Calculated properties

When FeCoV2O6 in P-1 is calculated with PBE+U, the ΔEf is -2.02 eV atom⁻¹. We ran GGA-PBE on HfTi3O8 in Immm and found that its ΔEf is -3.15 eV atom⁻¹. When Sn2Si4C3Ge3 in P3m1 is calculated with GGA-PBE (remark: doubtful: it includes the strain energy of another functional's geometry), the ΔEf is 0.43 eV atom⁻¹. When CaGe6N8 in Imm2 is calculated with PET-MAD-S 1.6 (machine-learned potential), the ΔEf is -0.32 eV atom⁻¹. We ran r²SCAN on HfW2VO8 in P-4m2 and found that its ΔEf is -2.57 eV atom⁻¹. When SnReSe4 in P3m1 is calculated with PET-OMat-S (machine-learned potential) (remark: doubtful: it includes the strain energy of another functional's geometry), the ΔEf is -0.10 eV atom⁻¹. When Sr2HfTaO6 in I4/m is calculated with r²SCAN (remark: doubtful: it includes the strain energy of another functional's geometry), the ΔEf is -3.36 eV atom⁻¹. We ran PBE+D3(BJ) on cadmium germanium diphosphide (CdGeP2) in R3m and found that its ΔEf is 0.07 eV atom⁻¹. In the lab, CdGeP2 (I-42d) shows a formation enthalpy of -97.2 kJ/mol. We ran PBE+U on Ag2CrF5 in C2/c and found that its ΔEf is -2.16 eV atom⁻¹. When MgZn2O3 in Cm (Cm order with 44% unlike pairs) is calculated with GGA-PBEsol, the ΔEf is -1.90 eV atom⁻¹. When Cs2Ba2Cl5Br in Cmmm is calculated with DFT-LDA (remark: doubtful: it includes the strain energy of another functional's geometry), the ΔEf is -2.54 eV atom⁻¹. When CoPd2NiGe4 in Pm is calculated with optB86b-vdW (remark: doubtful: it includes the strain energy of another functional's geometry), the ΔEf is -0.33 eV atom⁻¹. We ran MACE-MPA-0+D3(BJ) (machine-learned potential) on LaSc2LuO6 in R3 and found that its ΔEf is -3.78 eV atom⁻¹. We ran MACE-MPA-0 (machine-learned potential) on Ru5Pt in P-6m2 and found that its ΔEf is 0.03 eV atom⁻¹. We ran r²SCAN on cubic titanium(IV) oxide in Fm-3m and found that its ΔEf is -3.10 eV atom⁻¹. When TiO2 (phase not stated) is measured, the formation enthalpy is -912 kJ/mol (298 K). When CdMnTe2 in Pm is calculated with r²SCAN, the ΔEf is -0.58 eV atom⁻¹. We ran MACE-MPA-0 (machine-learned potential) on MgZnAsBr in R3m and found that its ΔEf is -0.55 eV atom⁻¹. When Li2Ba2Mg2O5 in P-3m1 is calculated with MACE-MPA-0 (machine-learned potential), the ΔEf is -2.26 eV atom⁻¹. When Cs2CdPbF6 in Fm-3m is calculated with PET-MAD-S 1.6 (machine-learned potential), the ΔEf is -2.74 eV atom⁻¹. We ran LAK on Hf2Zr3O10 in C2/m (remark: doubtful: it includes the strain energy of another functional's geometry) and found that its ΔEf is -3.78 eV atom⁻¹. When cubic barium lead oxide in Pm-3m is calculated with GGA-PBEsol, the ΔEf is -1.71 eV atom⁻¹. When copper indium disulfide (CuInS2) in Pmn21 is calculated with GGA-PBE, the ΔEf is -0.44 eV atom⁻¹. Experimentally, CuInS2 (I-42d) has a formation enthalpy of -221.7 kJ/mol. We ran RPBE on In3GaO6 in R3 (remark: doubtful: it includes the strain energy of another functional's geometry) and found that its ΔEf is -1.52 eV atom⁻¹. When Al2H in R-3m is calculated with GGA-PBE, the ΔEf is 0.27 eV atom⁻¹.